Computed values

Crystal	Symmetry	Case	lab value	Functional	Remark	ω_max(Γ) [1/cm]
LiTaS3	R3c	-	-	DFT-r2SCAN	without LO-TO splitting	464
germanium disulphide	Fdd2	uniaxial strain ε = -1.6% along [010]	-	DFT-r2SCAN	doubtful: it relaxed to a cell whose proportions differ from the given one's by over 8%; without LO-TO splitting	432
ordered Mg₀.₈Zn₀.₂S₀.₈Te₀.₂	Imm2	-	-	DFT-PBEsol	without LO-TO splitting	378
In3AlAs3Sb	Pmm2	-	-	BEEF-vdW	without LO-TO splitting	317
MnAu₄	I4/m	-	-	DFT-r2SCAN	without LO-TO splitting	159
molybdenum monophosphide	P6̄m2	uniaxial strain ε = +1.6% along [11̄00]	unstrained MoP (P-6m2): highest zone-centre phonon = 409 cm⁻¹ (single crystal, Raman at room temperature)	DFT (LDA)	without LO-TO splitting	420
TiPtSSe3	Pm	+1.5% biaxial strain in the (100) plane	-	rVV10	without LO-TO splitting	389
ordered Sc₀.₂₅In₀.₂₅Al₀.₅N	P2/m	-	-	PET-OMAD-S (machine-learned potential)	without LO-TO splitting	667
RbAgH₂Cl₄	I222	using the RbAgH₂Br₄ cell parameters	-	DFT-r2SCAN	without LO-TO splitting	842
GaAuBi₂	R3m	external pressure of 1.5 GPa	-	DFT-r2SCAN	without LO-TO splitting	179
L10 CoPt	P4/mmm	uniaxial strain ε = -2.4% along [110]	-	BEEF-vdW	without LO-TO splitting	207
Cs₂HOCl	P2₁/m	using the Rb₂HOCl cell parameters	-	r2SCAN+D3(BJ)-ATM	without LO-TO splitting	3775
ordered Mg₀.₂₅Hg₀.₂₅Zn₀.₅S	R3m	-	-	MACE-MPA-0 (machine-learned potential)	without LO-TO splitting	355
K₃HCl₂	P3̄m1	-	-	DFT-r2SCAN	without LO-TO splitting	630
Mo5Al	Cmmm	-	-	DFT-HSE06	without LO-TO splitting	375
CrAs2	P-6m2	-	-	PET-OMat-S+D3(BJ) (machine-learned potential)	without LO-TO splitting	353
GaAl₂As₃	Imm2	external pressure of 3 GPa	-	DFT-PBEsol	without LO-TO splitting	374
Si₂Te	Cmcm	-	-	rVV10	without LO-TO splitting	469
In4AsP3	Pm-3m	+2% uniaxial strain along [110]	-	GFN1-xTB (tight binding)	without LO-TO splitting	277
Cd₄GeS₅	I4/mmm	using the Cd₄SnS₅ cell parameters	-	DFT-r2SCAN	without LO-TO splitting	250
BeZnTe₂	P4̄m2	uniaxial strain ∥ [001]: +1.5%, transverse dimensions constant	-	DFT-PBEsol	without LO-TO splitting	471
BeLiAgGeS₄	I4̄	-	-	DFT-HSE06	without LO-TO splitting	560
K₂GaF₅	P4/mmm	using the K₂AlF₅ cell parameters	-	DFT-r2SCAN	without LO-TO splitting	698
La₂Au₃Zn	Pmm2	-	-	MACE-MPA-0 (machine-learned potential)	without LO-TO splitting	169
magnesium germanium nitride	I4̄2d	-	-	PET-OMat-S (machine-learned potential)	without LO-TO splitting	709
LaNi₂	Fd3̄m	using the LaRh₂ cell parameters	-	DFT-PBEsol	without LO-TO splitting	135
zirconium trisulphide	P2₁/m	uniaxial strain ε = +1% along [100]	unstrained ZrS3 (P21/m): highest zone-centre phonon = 527 cm⁻¹ (298 K, Ag mode, Raman)	r2SCAN+D3(BJ)	without LO-TO splitting	541
HRhS₂	Pmn2₁	under biaxial strain of +1% in the (010) plane	-	PET-OMAD-S+D3(BJ) (machine-learned potential)	without LO-TO splitting	2468
yttrium digermanate	C2/m	(001)-plane biaxial strain: +2%, cell clamped out of plane	-	DFT-HSE06	without LO-TO splitting	942
HfZr3W4N4	I4mm	-	-	DFT-HSE06	without LO-TO splitting	591
NbNi₂Si₃	P4̄m2	-	-	SevenNet-l3i5 (machine-learned potential)	without LO-TO splitting	385
barium aluminum sulfide	Ama2	-	-	DFT-r2SCAN	without LO-TO splitting	488